Calculated properties

C16H14CaN2O4 (space group C2/c) | r2SCAN+rVV10 | pressure coefficient of the band gap dE_g/dP -101 meV/GPa | calculated change in band gap per unit volumetric strain 1.69 eV | calculated logarithmic volume derivative of the minimum direct bandgap 1.68 eV | modulus of hydrostatic compression 16.7 GPa
Al2 Ca5 Sb6 (space group Pbam) | r2SCAN+rVV10 | pressure coefficient of the band gap dE_g/dP -13.8 meV/GPa | calculated change in band gap per unit volumetric strain 0.61 eV | calculated logarithmic volume derivative of the minimum direct bandgap 0.61 eV | modulus of hydrostatic compression 44.4 GPa [measured: bulk modulus = 39.4 GPa (speed of sound)]
Ca3 O6 Se1 (space group P21/c) | r²SCAN | pressure coefficient of the band gap dE_g/dP 36.4 meV/GPa | calculated change in band gap per unit volumetric strain -4.88 eV | calculated logarithmic volume derivative of the minimum direct bandgap -5.01 eV | modulus of hydrostatic compression 134 GPa
PTO (PbTiO3) (space group Imma) | r²SCAN | pressure coefficient of the band gap dE_g/dP -9.8 meV/GPa | calculated change in band gap per unit volumetric strain 1.88 eV | calculated logarithmic volume derivative of the minimum direct bandgap 1.95 eV | modulus of hydrostatic compression 192 GPa [measured: PbTiO3 (tetragonal perovskite, P4mm): bulk modulus = 88 GPa (single crystal, Brillouin light scattering)]
C4H12N6O3 (space group P-1) | r2SCAN+rVV10 | pressure coefficient of the band gap dE_g/dP -135 meV/GPa | calculated change in band gap per unit volumetric strain 1.92 eV | calculated logarithmic volume derivative of the minimum direct bandgap 1.89 eV | modulus of hydrostatic compression 14.2 GPa
La4 Mg1 Te7 (space group Cm) | r2SCAN+rVV10 | pressure coefficient of the band gap dE_g/dP -62.8 meV/GPa | calculated change in band gap per unit volumetric strain 2.83 eV | calculated logarithmic volume derivative of the minimum direct bandgap 2.21 eV | modulus of hydrostatic compression 45.1 GPa
Hg1 Sn1 Te4 Tl2 (space group I-42m) | r2SCAN+rVV10 | pressure coefficient of the band gap dE_g/dP -195 meV/GPa | calculated change in band gap per unit volumetric strain 5.18 eV | calculated logarithmic volume derivative of the minimum direct bandgap 3.95 eV | modulus of hydrostatic compression 26.6 GPa
CsRbTiS3 (space group C2/m) | r2SCAN+rVV10 | pressure coefficient of the band gap dE_g/dP -27.0 meV/GPa | calculated change in band gap per unit volumetric strain 0.52 eV | calculated logarithmic volume derivative of the minimum direct bandgap 0.40 eV | modulus of hydrostatic compression 19.4 GPa
Ca4 Mn1 N4 (space group Pnma) | r²SCAN | pressure coefficient of the band gap dE_g/dP -5.1 meV/GPa | calculated change in band gap per unit volumetric strain 0.34 eV | calculated logarithmic volume derivative of the minimum direct bandgap 0.34 eV | d ln μ/d ln V of the magnetic moment μ 0.47 | modulus of hydrostatic compression 67.2 GPa
Ag1 In1 S5 Zn3 (space group P1) | r²SCAN | pressure coefficient of the band gap dE_g/dP 42.0 meV/GPa | calculated change in band gap per unit volumetric strain -2.93 eV | calculated logarithmic volume derivative of the minimum direct bandgap -2.93 eV | modulus of hydrostatic compression 69.8 GPa
Mn1 N3 Sr2 (space group Cmce) | r²SCAN | pressure coefficient of the band gap dE_g/dP 2.5 meV/GPa | calculated change in band gap per unit volumetric strain -0.24 eV | calculated logarithmic volume derivative of the minimum direct bandgap -0.24 eV | d ln μ/d ln V of the magnetic moment μ 0.44 | modulus of hydrostatic compression 95.6 GPa
Ca1 S7 Y4 (space group Cm) | r²SCAN | pressure coefficient of the band gap dE_g/dP -31.9 meV/GPa | calculated change in band gap per unit volumetric strain 2.34 eV | calculated logarithmic volume derivative of the minimum direct bandgap 1.14 eV | modulus of hydrostatic compression 73.1 GPa
titanium oxysulfate (TiO(SO4)) (space group Pnma) | r²SCAN | pressure coefficient of the band gap dE_g/dP 19.4 meV/GPa | calculated change in band gap per unit volumetric strain -2.03 eV | calculated logarithmic volume derivative of the minimum direct bandgap -2.03 eV | modulus of hydrostatic compression 105 GPa
Hf1 S4 Zr1 (space group C2/m) | r2SCAN+rVV10 | pressure coefficient of the band gap dE_g/dP -182 meV/GPa | calculated change in band gap per unit volumetric strain 5.02 eV | calculated logarithmic volume derivative of the minimum direct bandgap 1.82 eV | modulus of hydrostatic compression 27.6 GPa
Th2S3-type titanium sesquioxide | r2SCAN+U | pressure coefficient of the band gap dE_g/dP -19.1 meV/GPa | calculated change in band gap per unit volumetric strain 3.97 eV | calculated logarithmic volume derivative of the minimum direct bandgap 4.07 eV | d ln μ/d ln V of the magnetic moment μ 3.17 | modulus of hydrostatic compression 208 GPa [measured: bulk modulus = 296 GPa (powder, synchrotron X-ray diffraction in a diamond anvil cell)]
SrVO2(PO4) (space group P21/c) | r²SCAN | pressure coefficient of the band gap dE_g/dP 12.9 meV/GPa | calculated change in band gap per unit volumetric strain -1.02 eV | calculated logarithmic volume derivative of the minimum direct bandgap -1.34 eV | modulus of hydrostatic compression 79.2 GPa
Bi1 O6 Sc1 W1 (space group P-31c) | r²SCAN | pressure coefficient of the band gap dE_g/dP -35.9 meV/GPa | calculated change in band gap per unit volumetric strain 4.84 eV | calculated logarithmic volume derivative of the minimum direct bandgap 3.96 eV | modulus of hydrostatic compression 135 GPa
Na2PO3F (space group P212121) | r²SCAN | pressure coefficient of the band gap dE_g/dP 87.4 meV/GPa | calculated change in band gap per unit volumetric strain -3.85 eV | calculated logarithmic volume derivative of the minimum direct bandgap -3.78 eV | modulus of hydrostatic compression 44.1 GPa
V4(P4O13)(PO4)(P2O7) (space group P-1) | r2SCAN+U | pressure coefficient of the band gap dE_g/dP -30.9 meV/GPa | calculated change in band gap per unit volumetric strain 2.94 eV | calculated logarithmic volume derivative of the minimum direct bandgap 2.97 eV | d ln μ/d ln V of the magnetic moment μ 0.09 | modulus of hydrostatic compression 95.3 GPa
C18H16N2 (space group P-1) | r2SCAN+rVV10 | pressure coefficient of the band gap dE_g/dP -132 meV/GPa | calculated change in band gap per unit volumetric strain 1.63 eV | calculated logarithmic volume derivative of the minimum direct bandgap 0.98 eV | modulus of hydrostatic compression 12.4 GPa
BiSb3Te6 (space group Cm) | r2SCAN+rVV10 | pressure coefficient of the band gap dE_g/dP -140 meV/GPa | calculated change in band gap per unit volumetric strain 3.99 eV | calculated logarithmic volume derivative of the minimum direct bandgap 3.99 eV | modulus of hydrostatic compression 28.4 GPa [measured: BiSb3Te6 (alloy, R-3m): bulk modulus = 39 GPa (ultrasonic pulse-echo)]
Cu1 Ge4 O12 Tb2 (space group P-1) | r²SCAN (remark: 4f levels left out; 4f moments left out) | pressure coefficient of the band gap dE_g/dP 10.4 meV/GPa | calculated change in band gap per unit volumetric strain -0.98 eV | calculated logarithmic volume derivative of the minimum direct bandgap -1.12 eV | d ln μ/d ln V of the magnetic moment μ 0.01 | modulus of hydrostatic compression 94.5 GPa
Ba2 Cd2 Cu2 S5 (space group C2/m) | r²SCAN | pressure coefficient of the band gap dE_g/dP 78.0 meV/GPa | calculated change in band gap per unit volumetric strain -3.74 eV | calculated logarithmic volume derivative of the minimum direct bandgap -3.74 eV | modulus of hydrostatic compression 47.9 GPa
SrBiIn2O6 (space group R3) | r²SCAN | pressure coefficient of the band gap dE_g/dP 2.8 meV/GPa | calculated change in band gap per unit volumetric strain -0.34 eV | calculated logarithmic volume derivative of the minimum direct bandgap -0.39 eV | d ln μ/d ln V of the magnetic moment μ 0.22 | modulus of hydrostatic compression 122 GPa